{"compound": "magnesium telluride MgTe", "space_group": "F-43m, cubic", "system": "uniaxial strain ∥ [110]: +1%", "observed": "unstrained MgTe (P63mc): volume = 33.00 Å³/atom (diffraction)", "method": "AM05", "atomic volume [Å³/atom]": 34.6}
{"compound": "intermetallic Ir6Cd3AlGa2", "space_group": "Cmmm, orthorhombic", "method": "DFT (r2SCAN)", "atomic volume [Å³/atom]": 15.1}
{"compound": "lead zinc selenide PbZnSe2", "space_group": "Pmn21, orthorhombic", "method": "PET-OMAD-S (machine-learned potential)", "atomic volume [Å³/atom]": 26.7}
{"compound": "ordered Mg0.75Cd0.125Zn0.125", "space_group": "I4/mmm, tetragonal", "method": "LAK", "atomic volume [Å³/atom]": 21.3}
{"compound": "iron tantalum oxide FeTaO4", "space_group": "F222, orthorhombic", "method": "r²SCAN+rVV10", "atomic volume [Å³/atom]": 12.2}
{"compound": "h-BN", "space_group": "P63/mmc, hexagonal", "system": "uniaxial strain ∥ [1-100]: +3.6%", "observed": "unstrained BN (P63/mmc): volume = 9.04 Å³/atom (diffraction)", "method": "GFN1-xTB (tight binding)", "atomic volume [Å³/atom]": 9.5}
{"compound": "B1 GaAs", "observed": "GaAs (F-43m): volume = 22.59 Å³/atom (diffraction)", "method": "DFT-LDA", "atomic volume [Å³/atom]": 18.3}
{"compound": "ordered In0.4Ga0.2Al0.4Sb", "space_group": "R3m, rhombohedral", "method": "GAM", "atomic volume [Å³/atom]": 33.9}
{"compound": "YScSe2", "space_group": "P4/mmm", "method": "DFT-LDA", "atomic volume [Å³/atom]": 20.9}
{"compound": "intermetallic PtAl6", "space_group": "C2/m, monoclinic", "method": "EAM (force field)", "atomic volume [Å³/atom]": 15.8}
{"compound": "Be5Zn", "space_group": "F-43m", "method": "DFT-LDA", "atomic volume [Å³/atom]": 8.6}
{"compound": "magnesium nitride Mg3N2", "space_group": "P63/mmc, hexagonal", "method": "DFT-LDA", "atomic volume [Å³/atom]": 12.2}
{"compound": "ordered Mg0.5Zn0.5O", "space_group": "P63mc, hexagonal", "system": "under 1.5 GPa", "method": "DFT (PBEsol)", "atomic volume [Å³/atom]": 11.7}
{"compound": "PbCd2SeTe2", "space_group": "Cm", "system": "+0.75% uniaxial strain along [010]", "method": "DFT (PBEsol)", "atomic volume [Å³/atom]": 35.4}
{"compound": "CaZrNb2B8", "space_group": "Immm", "method": "PET-OMat-S (machine-learned potential)", "atomic volume [Å³/atom]": 10.1}
{"compound": "Heusler TiNi2Ga", "space_group": "Fm-3m, cubic", "observed": "volume = 12.71 Å³/atom (diffraction)", "method": "DFT (PBEsol)", "atomic volume [Å³/atom]": 12.3}